Simulation summary

1. Sr3HfZr2O9 (P4/mmm): CHGNet 0.3.0 (machine-learned potential) volume 15 Å³ per atom
2. ScTlIn$_{2}$Cl$_{6}$ (Fm$\bar{3}$m, no. 225), P = 8 GPa: DFT-PBE volume 27 Å³ per atom
3. BiNbSe4 (P-6m2): PBE+D3(BJ) volume 24 Å³ per atom
4. Bi$_{2}$Ru$_{2}$Ba (I4/mmm, no. 139): MACE-MPA-0 (machine-learned potential) volume 26 Å³ per atom
5. ordered In$_{0.25}$Ga$_{0.25}$Al$_{0.5}$N (P$\bar{4}$2m, no. 111): SevenNet-l3i5+D3(BJ) (machine-learned potential) volume 12 Å³ per atom
6. hexagonal close-packed iridium, P = 20 GPa: DFT-r2SCAN volume 14 Å³ per atom [measured: Ir (Fm-3m) at ambient pressure: volume 14.15 Å³/atom (diffraction)]
7. OsCaS$_{3}$ (Pm$\bar{3}$m, no. 221): DFT-PBE volume 21 Å³ per atom
8. WMoSe6 (P4mm): PET-OMAD-S (machine-learned potential) volume 32 Å³ per atom
9. MgTiO3 (P4mm): MACE-MPA-0+D3(BJ) (machine-learned potential) volume 13 Å³ per atom [measured: MgTiO3 (R-3): volume 10.26 Å³/atom (diffraction)]
10. Sn$_{3}$Th$_{5}$ (P6$_{3}$/mcm, no. 193): SevenNet-l3i5 (machine-learned potential) volume 31 Å³ per atom [measured: volume 30.53 Å³/atom (diffraction)]
11. ordered Ge$_{0.5}$Si$_{0.5}$O$_{2}$ (P2, no. 3): DFT-PBEsol volume 13 Å³ per atom
12. Zn2PCl (P3m1), +3% biaxial strain in the (0001) plane: PBE+D3(BJ) volume 23 Å³ per atom